First-principles data

## SrAgZnSi2 (I-4m2, tetragonal)
SevenNet-l3i5 (machine-learned potential) results
remark: without LO-TO splitting
highest optical phonon frequency at Γ: 388 cm⁻¹

## InGa3Al2N6 (Cm, monoclinic)
PBEsol results
remark: without LO-TO splitting
highest optical phonon frequency at Γ: 743 cm⁻¹

## CsLuS2O8 (P-3m1)
r2SCAN results
remark: without LO-TO splitting
highest optical phonon frequency at Γ: 1289 cm⁻¹

## InGa5Sb6 (P3m1, trigonal)
PBEsol results
remark: without LO-TO splitting
highest optical phonon frequency at Γ: 216 cm⁻¹

## PbHgSTe (Cm)
PET-MAD-S 1.6 (machine-learned potential) results
remark: without LO-TO splitting
highest optical phonon frequency at Γ: 305 cm⁻¹

## Mg2STe (P3m1, trigonal), uniaxially strained by -3% along [0001]
HSE06 results
remark: without LO-TO splitting
highest optical phonon frequency at Γ: 378 cm⁻¹

## NbOClBr2 (C2), -2.4% uniaxial strain along [100]
rVV10 results
remark: without LO-TO splitting
highest optical phonon frequency at Γ: 602 cm⁻¹

## wurtzite BeS (P63mc), +1.5% biaxial strain in the (11-20) plane
SevenNet-l3i5+D3(BJ) (machine-learned potential) results
remark: without LO-TO splitting
highest optical phonon frequency at Γ: 581 cm⁻¹

## In3AlP3Sb (Pmm2, orthorhombic), constrained to the In3AlAs3Sb lattice
PET-OMat-S (machine-learned potential) results
remark: without LO-TO splitting
highest optical phonon frequency at Γ: 328 cm⁻¹

## LuScAu2O6 (P2/m, monoclinic)
r2SCAN results
remark: without LO-TO splitting
highest optical phonon frequency at Γ: 771 cm⁻¹

## RbICl2 (P63/mmc, hexagonal)
r²SCAN+D3(BJ) results
remark: without LO-TO splitting
highest optical phonon frequency at Γ: 282 cm⁻¹

## YCo4Ga (F-43m, cubic)
PBEsol results
remark: without LO-TO splitting
highest optical phonon frequency at Γ: 323 cm⁻¹

## Ba2Au4ZnGaIn2 (C222, orthorhombic)
r2SCAN results
remark: without LO-TO splitting
highest optical phonon frequency at Γ: 152 cm⁻¹

## Pt3Zn (I4/mmm, tetragonal)
PET-OMAD-S (machine-learned potential) results
remark: without LO-TO splitting
highest optical phonon frequency at Γ: 191 cm⁻¹

## KGaTe2 (I-42d, tetragonal)
r2SCAN results
remark: without LO-TO splitting
highest optical phonon frequency at Γ: 212 cm⁻¹

## hexagonal ZnTe (P63mc, hexagonal), ε_biax = +1.5% in the (10-10) plane
r2SCAN results
remark: without LO-TO splitting
highest optical phonon frequency at Γ: 174 cm⁻¹
expt.: unstrained ZnTe (zinc blende, F-43m): highest zone-centre phonon 177 cm⁻¹ (single crystal, 300 K, off-resonance Raman)